DFT results

1. tetragonal Ti6RhCu (100) (space group I4/mmm, #139), 8.5 Å film: HSE06 (remark: doubtful: it includes the strain energy of another functional's geometry) surface energy 1.98 J/m2
2. tetragonal LaRuFeSi2 (100) (space group I-4m2, #119), 8.2 Å film: vdW-DF-cx magnetic moment 0.24 μB/atom
3. rhombohedral CsPbAs (010) (space group R3m, #160), 19.6 Å film: HSE06 calculated band gap 0.70 eV
4. GeSe (space group C2/m): HSE06 calculated band gap 0.20 eV [experiment: GeSe (Pnma): band gap 1.0 eV (single crystal, optical absorption)]
5. Ti3In3Al2 (space group P-62m), (10-10) surface, 6.4 Å film: r2SCAN work function 3.83 eV
6. Ag4In5 (space group C2/m), (100) surface, 10.0 Å film: HISS calculated band gap 0.00 eV
7. tetragonal Na15PbLi16S16 (space group I4mm, #107): r2SCAN largest spin moment on one atom 0.317 μB
8. hexagonal PtAs (space group P63/mmc, #194): PBEsol density of states within about 0.2 eV of the Fermi level 0.475 states/eV per atom, mean Fermi velocity 6.839 10⁵ m/s
9. tetragonal Nb4Ru4C3N (space group I4mm, #107): PET-OMat-S (machine-learned potential) volume 12.4 Å³/atom
10. monoclinic RhCo (001) (space group C2/m, #12), 12.9 Å film: r2SCAN (remark: doubtful) work function 4.55 eV
11. tetragonal Zr8C4O (space group P-4m2, #115), carbon-site silicon (site 3 of 3), 1 in 8: TM density of states within about 0.4 eV of the Fermi level 0.555 states/eV per atom
12. monoclinic Tl2ZrSe3 (010) (space group P21/m, #11), 8.0 Å film: LDA (remark: doubtful: it includes the strain energy of another functional's geometry) surface energy 0.44 J/m2
13. monoclinic TaNb3As4Se4 (space group C2, #5): r2SCAN+SOC density of states within about 0.4 eV of the Fermi level 0.542 states/eV per atom
14. orthorhombic YSc2CuAl3Ge2 (010) (space group Amm2, #38), 17.7 Å film: r2SCAN work function 3.39 eV
15. monoclinic Y4CoAg (010) (space group C2/c, #15), 12.1 Å film: HISS calculated band gap 0.00 eV
16. tetragonal Sc12TiIn3 (space group P4/mmm, #123), neutral scandium-on-indium antisite defect (site 2 of 2), 32-atom cell, from the pure elements: MACE-MPA-0 (machine-learned potential) formation energy 1.69 eV
17. tetragonal MnCo2Ga4 (space group P4/mmm, #123), neutral cobalt-site vacancy (12-fold site), 28-atom cell: PBEsol density of states within about 0.4 eV of the Fermi level 0.600 states/eV per atom, spin polarisation near the Fermi level 0.65 %, net spin moment of the cell 0.802 μB, largest spin moment on one atom 2.162 μB
18. MgZn4Se4Te (space group Cm): HSE06 calculated smallest direct gap 2.164 eV
19. cubic V3Mo (110) (space group Fm-3m, #225), 4.2 Å film: PBEsol density of states within about 0.2 eV of the Fermi level 1.612 states/eV per atom
20. trigonal KMgSbCl6 (11-20) (space group P312, #149), 13.4 Å film: SCAN+rVV10 (remark: doubtful: it includes the strain energy of another functional's geometry) surface energy 0.24 J/m2
21. trigonal Hg2Zn4SeTe5 (space group P3m1, #156): r2SCAN lattice constant a 4.369 Å, lattice constant c 21.64 Å
22. rhombohedral GeSi3C (11-20) (space group R-3m, #166), 3.6 Å film: HISS work function 4.25 eV
23. wolframite-type ScTaO4 (space group P2/c), Hf substituting for Ta, 1 in 4: PBEsol net spin moment of the cell 0.996 μB, largest spin moment on one atom 0.120 μB
24. monoclinic MoVSeTe3 (space group C2/m, #12), 2D form, 4 layers: rVV10 density of states within about 0.2 eV of the Fermi level 0.685 states/eV per atom
25. trigonal Y3IrAl3SnGe (space group P3, #143), neutral germanium-on-aluminum antisite defect, 27-atom cell: r2SCAN mean outward shift of the defect site's first shell of neighbours 0.060 Å, largest shift of a host atom 0.135 Å
26. monoclinic CdAtCl (space group C2, #5): r2SCAN volume 40.6 Å³/atom
27. monoclinic Sb2S2Se (space group C2/m, #12), sulfur-site arsenic (3-fold site), 1 in 12: HSE06+D3(BJ) (remark: doubtful: it includes the strain energy of another functional's geometry) substitution energy 1.46 eV
28. WTi2SiC4 (space group P3m1): PBEsol volume 12.2 Å³/atom
29. monoclinic WMo10 (100) (space group C2/m, #12), 14.3 Å film: r2SCAN work function 4.30 eV
30. tetragonal HfAsP (100) (space group P4/nmm, #129), 7.2 Å film: r2SCAN+SOC work function 4.55 eV
31. CdInSbSe, thin (11-20)-oriented layer, about 9 Å thick (on the ordered crystal's own axes), with As for the outermost Sb: HSE06 calculated smallest direct gap 1.737 eV
32. tetragonal Pt6AgSn (space group P4/mmm, #123), neutral platinum-on-tin antisite defect, 32-atom cell: r2SCAN mean outward shift of the defect site's first shell of neighbours -0.015 Å, largest shift of a host atom 0.017 Å